Simulation summary

Calculations on Au2 Ba4 Bi1 P1 (Pmmm) with r²SCAN (remark: without LO-TO splitting) yield a highest zone-center phonon frequency of 146 cm-1.

With HSE06+D3(BJ), we obtain for C22H14N2 (P2_1/c) (at 3 GPa) (remark: without LO-TO splitting) a highest zone-center phonon frequency of 3599 cm-1.

With MACE-MPA-0 (machine-learned potential), we obtain for Cu9 Zn2 (C2/m) (remark: without LO-TO splitting) a highest zone-center phonon frequency of 208 cm-1.

With PET-OMat-S (machine-learned potential), we obtain for As3 Ga1 P2 Sb4 (R3m) (remark: without LO-TO splitting) a highest zone-center phonon frequency of 337 cm-1.

Calculations on As1 Co1 Cu1 (F-43m) with PET-OMat-S (machine-learned potential) (remark: without LO-TO splitting) yield a highest zone-center phonon frequency of 248 cm-1.

With MACE-MPA-0 (machine-learned potential), we obtain for Co3 Pd2 Ru2 (C2/m) (remark: without LO-TO splitting) a highest zone-center phonon frequency of 195 cm-1.

Calculations on MgGeO3 (Pbca) (-2.25% biaxial strain in the (001) plane, other dimensions held) with PET-OMAD-S (machine-learned potential) (remark: without LO-TO splitting) yield a highest zone-center phonon frequency of 919 cm-1. In the lab, unstrained MgGeO3 (Pbca) shows a highest zone-centre phonon of 903 cm⁻¹ (powder, micro-Raman spectroscopy).

Calculations on SrPdCoAl5 (Imm2) with PET-OMat-S (machine-learned potential) (remark: without LO-TO splitting) yield a highest zone-center phonon frequency of 424 cm-1.